Computed values

Q: What does DFT (r2SCAN) give for half-Heusler YPtSb?
A: The unit-cell parameter a is 6.585 Å, the theoretical density is 9.438 g/cm3, the mean distance to the closest neighbouring atom is 2.851 Å and the separation of the closest pair of atoms is 2.851 Å.
Experimentally, it has a = 6.516 Å (diffraction).

Task: estimate the revPBE result for monoclinic Sc₂Zn₂AlInO₈ (space group Cm, No. 8).
Answer: directionally averaged hole effective mass (harmonic mean) 0.892 mₑ

Q: What does PBE+D3(BJ) give for a sheet of YInTe2Cl2 (space group Pc) (1 layer) (remark: doubtful)?
A: The electron affinity is 3.83 eV.

Task: estimate the r2SCAN+rVV10 result for the (10-10) surface of 2H-SiC (space group P63mc) (5.4 Å film, hydrogen-capped).
Answer: electron affinity 1.45 eV